When GaAsO4 (I-4) is calculated with HSE06 hybrid DFT, the calculated minimum direct energy gap is 5.912 eV. We ran PET-OMat-S (machine-learned potential) on WRuCoNi (Pmmm) and found that its Voigt–Reuss–Hill shear modulus is 125.4 GPa, its VRH Young's modulus is 323.2 GPa, its Voigt-Reuss-Hill Poisson ratio ν<sub>VRH</sub> is 0.289, its speed of sound (longitudinal, polycrystalline) is 5.664 km s⁻¹, its transverse sound velocity v<sub>t</sub> of the polycrystalline aggregate is 3.088 km s⁻¹ and its Debye temperature Θ<sub>D</sub> from the average sound velocity is 439.4 K. We ran DFT (PBEsol) on RbY2InS4 (P-6m2) and found that its K<sub>0</sub> is 47 GPa. When Mg3PCl3 (Pm) is calculated with HSE06 hybrid DFT (remark: doubtful), the reciprocal of the direction-averaged inverse hole effective mass is 0.634 m0. We ran DFT (PBEsol) on GaB3Sb3As (Pmm2) and found that its K<sub>0</sub> is 93 GPa. We ran HSE12s on Ga<sub>2</sub>ZnAu<sub>2</sub> (P-3m1, no. 164) (on the lattice of Pt2ZnGa2) and found that its D(E) averaged from about 0.2 eV below to about 0.2 eV above E<sub>F</sub> is 0.162 states/eV per atom. When 4H-SiC (P6<sub>3</sub>mc, no. 186) (at 5 GPa) is calculated with GW (G0W0@HSE06), the calculated E<sub>gap</sub> is 3.45 eV. As measured, SiC (4H, P63mc) at ambient pressure has a band gap of 3.2 eV (scanning tunnelling spectroscopy). We ran HSE06 hybrid DFT on AgPd<sub>2</sub>Sr<sub>2</sub> (Immm, no. 71) and found that its formation energy per atom is -0.62 eV per atom. We ran AM05 on Bi<sub>2</sub>SrBaO<sub>2</sub>Te<sub>3</sub> (Cm, no. 8) (on the lattice of BaSrBi2O2Se3) and found that its calculated minimum direct energy gap is 1.178 eV. We ran HSE06 hybrid DFT on RuCaBa<sub>2</sub>S<sub>6</sub> (I4/m, no. 87) and found that its volume per atom is 23.9 Å³ per atom. We ran r2SCAN meta-GGA on ZnBaO<sub>2</sub> (Cmcm, no. 63) (+2% biaxial strain in the (010) plane) and found that its volume per atom is 15.9 Å³ per atom. In the lab, unstrained ZnBaO2 (P3121) shows a volume of 16.84 Å³/atom (diffraction). We ran LC-ωPBE on SnMg<sub>6</sub>O<sub>8</sub> (Fm-3m, no. 225) and found that its calculated minimum direct energy gap is 11.15 eV. We ran PBEsol+D3 on BCl<sub>3</sub> (P6<sub>3</sub>/m, no. 176) (at 2 GPa) and found that its volume per atom is 20.8 Å³ per atom. Measurements on BCl3 (P63/m) at ambient pressure find a volume of 26.21 Å³/atom (diffraction). When Tl<sub>3</sub>TeBr (C2/m, no. 12) (+3% biaxial strain in the (100) plane, other dimensions held) is calculated with SevenNet-l3i5 (machine-learned potential), the lowest zone-center optical phonon frequency (negative if imaginary) is 12.44 cm^-1. When Al<sub>5</sub>As<sub>2</sub>P<sub>3</sub> (R3m, no. 160) is calculated with DFT (PBEsol), the static dielectric constant κ is 10.9. We ran HSE06 hybrid DFT on Al<sub>2</sub>InB<sub>2</sub>N<sub>5</sub> (Imm2, no. 44) and found that its density is 4.742 g/cm³, its average nearest-neighbour interatomic distance is 1.712 Å, its a-axis length is 2.906 Å, its cell parameter along the b axis is 14.38 Å, its lattice parameter c is 4.366 Å and its mean bond length between the In site and its 4 nearest neighbours is 2.095 Å. When NaNO<sub>2</sub> (Amm2, no. 38) is calculated with DFT (PBEsol), the volume per atom is 13.2 Å³ per atom. In experiments on NaNO2 (Imm2), the volume is 13.92 Å³/atom (diffraction). We ran DFT (PBEsol) on Co<sub>4</sub>NiNb (F-43m, no. 216) and found that its formation energy per atom is -0.08 eV per atom. We ran PBEsol+D3(BJ) on Pb<sub>5</sub>Sn<sub>3</sub> (P-43m, no. 215) (remark: doubtful: it includes the strain energy of another functional's geometry) and found that its ΔH<sub>mix</sub> from the Fd-3m end members Sn and Pb is 24.28 meV atom⁻¹. We ran TM on Hf<sub>2</sub>NSe (R3m, no. 160) and found that its volume per atom is 15.0 Å³ per atom. We ran G0W0+BSE on cubic perovskite ZrBaO<sub>3</sub> and found that its binding energy of the lowest Q = 0 exciton is 0.507 eV and its real part of the complex refractive index at 589 nm with excitonic effects is 2.111. We ran r2SCAN meta-GGA on SnPtBaGe<sub>2</sub> (I4mm, no. 107) and found that its c-axis resistivity scaling figure of merit (ρ<sub>0λ</sub>) is 22.68 10⁻¹⁶ Ω m². When Ge<sub>5</sub>Si (Imm2, no. 44) is calculated with GFN1-xTB (tight binding), the volume per atom is 23.9 Å³ per atom. When Ga<sub>2</sub>SeS (R3m, no. 160) is calculated with r2SCAN+rVV10, the calculated E<sub>gap</sub> is 0.00 eV. When 1T-TaS<sub>2</sub> (P-3m1, no. 164) (-1.2% biaxial strain in the (0001) plane) is calculated with HSE06+D3(BJ), the D(E) averaged from about 0.2 eV below to about 0.2 eV above E<sub>F</sub> is 0.361 states/eV per atom, the mean Fermi speed is 7.069 10⁵ m/s, the energy relative to the unstrained structure is 3.756 meV atom⁻¹ and the mean in-plane stress σ<sub>∥</sub> (positive = tensile) is -2.784 GPa. We ran DFT (PBEsol) on Zr<sub>4</sub>B<sub>2</sub>TeSe (P-6m2, no. 187) (on the lattice of Zr4C2TeSe) and found that its D(E) averaged from about 0.2 eV below to about 0.2 eV above E<sub>F</sub> is 0.515 states/eV per atom. When Ga<sub>2</sub>In<sub>2</sub>Ba (I4/mmm, no. 139) (+3.6% biaxial strain in the (110) plane, other dimensions held) is calculated with r2SCAN+D3(BJ), the D(E) averaged from about 0.2 eV below to about 0.2 eV above E<sub>F</sub> is 0.265 states/eV per atom. When Pb<sub>3</sub>Mg<sub>3</sub>Se<sub>5</sub>Te (P3m1, no. 156) is calculated with r2SCAN meta-GGA, the m<sub>e</sub>* is 0.66 m0. When TiZr<sub>3</sub>N<sub>4</sub>O<sub>2</sub> (Cm, no. 8) is calculated with DFT (PBEsol), the volume per atom is 12.9 Å³ per atom. We ran r2SCAN meta-GGA on Cs2RbRhF6 (R-3) (+0.75% shear strain between [11-20] and [0001]) (remark: doubtful: this method may have relaxed the cell to another structure than the given one) and found that its static dielectric constant κ is 7.3. We ran vdW-DF2 on Hg<sub>4</sub>BeSe<sub>5</sub> (I-4, no. 82) (+2% biaxial strain in the (001) plane) and found that its lowest zone-center optical phonon frequency (negative if imaginary) is 16.09 cm^-1. When SnBe<sub>2</sub>SiP<sub>4</sub> (I-4, no. 82) (+1% biaxial strain in the (001) plane) is calculated with r2SCAN meta-GGA, the static dielectric constant κ is 11.0.